When monoclinic Pb2CdS2Se in C2 is calculated with PET-MAD-S 1.6 (machine-learned potential), the volume per atom is 25 A^3/atom. When tetragonal ZnGaAlS4 in I-4 (under biaxial strain of -2.4% in the (001) plane) is calculated with DFT (r2SCAN), the volume per atom is 20 A^3/atom. We ran DFT (PBEsol) on orthorhombic Cd2FeHgTe4 in Pmm2 (+2.25% uniaxial deformation along [010]) and found that its volume per atom is 32 A^3/atom. When cubic WS3 (tungsten trisulfide) in Pm-3m (+0.5% uniaxial deformation along [111]) is calculated with TM (remark: doubtful: the k-mesh, or the interpolation on it, may be too coarse), the volume per atom is 25 A^3/atom. When MoRu2Zn in Fm-3m is calculated with HSEsol, the volume per atom is 14 A^3/atom. We ran DFT (LDA) on rhombohedral PbZnSe2 in R-3m (under 1.5 GPa pressure) and found that its volume per atom is 22 A^3/atom. We ran DFT (r2SCAN) on rhombohedral Mn2InTaO6 in R3 and found that its volume per atom is 12 A^3/atom. We ran r2SCAN+D3(BJ) on orthorhombic S (sulfur) in Cmme and found that its volume per atom is 24 A^3/atom. In the lab, S (Fddd) shows a volume of 25.52 Å³/atom (diffraction). When monoclinic ordered Sr0.5Ca0.5As2 in C2/m is calculated with PET-MAD-S 1.6 (machine-learned potential), the volume per atom is 25 A^3/atom. When orthorhombic MgSiN2 in Pna21 (at 4 GPa) is calculated with PET-OMAD-S (machine-learned potential), the volume per atom is 10 A^3/atom. We ran PET-MAD-S 1.6 (machine-learned potential) on wurtzite aluminum arsenide in P63mc (-1% uniaxial deformation along [0001]) and found that its volume per atom is 23 A^3/atom. In the lab, unstrained AlAs (F-43m) shows a volume of 22.67 Å³/atom (diffraction). When tetragonal La2SnN2Se2 in I4/mmm is calculated with DFT (r2SCAN), the volume per atom is 20 A^3/atom.